Simulation summary

| compound | symmetry | case | functional | remark | result | measured |
|---|---|---|---|---|---|---|
| Sr4Li4CuAg3O8 | Pm, #6 | - | r2SCAN | - | calculated band gap 2.0 eV | - |
| NaAlP2Se6 | - | P-site As (As_P) in a sheet, As doping level: 7.14% | r²SCAN+rVV10 | - | ionization energy 6.4 eV | - |
| ZrTiSe2Te2 | P3m1, #156 | neutral Te-site vacancy (V_Te) (next to 3 Zr), calculated in a cell of 24 atoms | TASK | - | density of states within about 0.4 eV of the Fermi level 0.443 states/eV per atom | - |
| Zn8SeTe7 | Cm, #8 | neutral Te-site vacancy (V_Te) (site 2 of 5), calculated in a cell of 32 atoms | GW (G₀W₀@r²SCAN) | - | calculated widest gap near the Fermi level 1.964 eV; calculated gap between filled and empty levels 1.964 eV | - |
| KLiO | Cmce, #64 | (001)-oriented surface, slab thickness = 12.8 Å | HSE06 | - | ionization energy 4.9 eV | - |
| TiPt4 | Imma, #74 | (100)-oriented surface, slab thickness = 7.9 Å | vdW-DF-cx | - | work function 4.8 eV | - |
| MgCd2S2Te | P3m1, #156 | (11-20)-oriented surface, slab thickness = 4.2 Å | HSE06 | - | electron affinity 3.2 eV | - |
| D03 trimanganese silicide | - | Mn-site Ir (Ir_Mn) (next to 8 Mn), Ir doping level: 8.33% | PBEsol | doubtful | lattice constant a 5.608 Å; mean distance from the doped site to its 8 nearest neighbours 2.458 Å; change in volume per atom 2.361 % | - |
| NaAsS2 | Cc, #9 | neutral As on the Na site (As_Na), calculated in a cell of 32 atoms | vdW-DF-cx | - | calculated widest gap near the Fermi level 0.878 eV; calculated gap between filled and empty levels 0.878 eV | undoped NaAsS2 (P21/c): band gap 2.23 eV |
| K2MgH4 | I4/mmm, #139 | (001)-oriented surface, slab thickness = 20.1 Å | LAK | - | ionization energy 3.9 eV | - |
| Ga8NAs7 | R3, #146 | neutral N on the As site (N_As) (site 2 of 3), calculated in a cell of 32 atoms | PBEsol+D3 | - | calculated gap between filled and empty levels 0.000 eV | - |
| Nb3Au2 | I4/mmm, #139 | Nb-site Ti (Ti_Nb) (next to 2 Au and 12 Nb), 1/15 substitution | HSE06 | - | density of states within about 0.4 eV of the Fermi level 0.520 states/eV per atom | - |